Calculated properties

Q: What does DFT (r2SCAN) give for SbGaF6 (space group R-3)?
A: The volume per atom is 14.1 Å³ per atom.

Q: What does DFT (r2SCAN) give for intermetallic TiNiAl6 (space group C2) (-1.6% uniaxial strain along [100])?
A: The volume per atom is 14.6 Å³ per atom.

Task: estimate the DFT (r2SCAN) result for intermetallic Nb11W (space group Immm) (at 5 GPa).
Answer: volume per atom 17.4 Å³ per atom

Task: estimate the hybrid DFT (HSE06) result for rutile SnO2 (space group P42/mnm) (+0.8% uniaxial strain along [110]).
Answer: volume per atom 12.1 Å³ per atom
Experimentally, unstrained SnO2 (P42/mnm) has a volume of 11.92 Å³/atom (diffraction).

Q: What does DFT (r2SCAN) give for GaB5N3As3 (space group Cm)?
A: The volume per atom is 12.3 Å³ per atom.

Task: estimate the PBEsol+D3 result for Rb2MgGeS4 (space group I-42m).
Answer: volume per atom 24.4 Å³ per atom

Task: estimate the hybrid DFT (HSE06) result for Cs2InBiBr6 (space group Fm-3m) (-1% biaxial strain in the (001) plane).
Answer: volume per atom 41.5 Å³ per atom

Q: What does DFT (r2SCAN) give for BT2 (BaTi2O5) (space group Pnma) (+0.75% biaxial strain in the (100) plane)?
A: The volume per atom is 13.9 Å³ per atom.
In experiments on unstrained BaTi2O5 (C2), the volume is 12.70 Å³/atom (293 K, diffraction).

Task: estimate the DFT (PBEsol) result for stannite Ag2ZnSiSe4 (-0.5% biaxial strain in the (001) plane).
Answer: volume per atom 23.4 Å³ per atom

Q: What does MACE-MPA-0 (machine-learned potential) give for intermetallic IrNi7 (space group Fm-3m) (+1.5% uniaxial strain along [001])?
A: The volume per atom is 11.5 Å³ per atom.

Task: estimate the DFT (PBEsol) result for Zn3CdGa2N2O4 (space group P1).
Answer: volume per atom 12.3 Å³ per atom

Task: estimate the MS-PBEl result for Mg5Zr3 (space group I4/mmm).
Answer: volume per atom 22.4 Å³ per atom

Q: What does TM give for LaNbCo4 (space group F-43m)?
A: The volume per atom is 13.8 Å³ per atom.

Q: What does SevenNet-0 (machine-learned potential) give for powellite (calcium molybdenum oxide) (-0.8% biaxial strain in the (100) plane)?
A: The volume per atom is 13.4 Å³ per atom.
When unstrained CaMoO4 (I41/a) is measured, the volume is 12.99 Å³/atom (298 K, diffraction).

Q: What does r2SCAN+D3(BJ) give for C16H10HgN4S4 (space group C2) (at 1 GPa)?
A: The volume per atom is 11.4 Å³ per atom.
Experimentally, C16H10HgN4S4 (C2) at ambient pressure has a volume of 12.51 Å³/atom (105 K, diffraction).

Q: What does DFT (r2SCAN) give for AlIn5Sb6 (aluminum indium antimonide) (space group P31m)?
A: The volume per atom is 34.2 Å³ per atom.

Task: estimate the hybrid DFT (HSE06) result for Ga4B3N7 (space group R3m).
Answer: volume per atom 9.0 Å³ per atom

Task: estimate the PET-OMat-S (machine-learned potential) result for intermetallic TaAu5 (space group P4/mmm) (+0.75% uniaxial strain along [100]).
Answer: volume per atom 17.9 Å³ per atom

Q: What does MACE-MPA-0+D3(BJ) (machine-learned potential) give for SrCu2O2 (strontium copper oxide) (space group I4_1/amd) (-1.5% biaxial strain in the (100) plane)?
A: The volume per atom is 14.2 Å³ per atom.

Q: What does PET-OMat-S (machine-learned potential) give for intermetallic Au2SnBi (space group Pmmn)?
A: The volume per atom is 25.0 Å³ per atom.

Q: What does PET-OMat-S (machine-learned potential) give for intermetallic TiCoNiAl (space group F-43m)?
A: The volume per atom is 12.6 Å³ per atom.

Q: What does DFT (PBEsol) give for BaBi2Ga2O7 (barium bismuth gallium oxide) (space group R32)?
A: The volume per atom is 18.3 Å³ per atom.

Q: What does MACE-MPA-0 (machine-learned potential) give for W3Co3Al2 (space group R32)?
A: The volume per atom is 13.5 Å³ per atom.

Q: What does DFT (PBEsol) give for Ba2LaAcO4I2 (space group Amm2)?
A: The volume per atom is 25.6 Å³ per atom.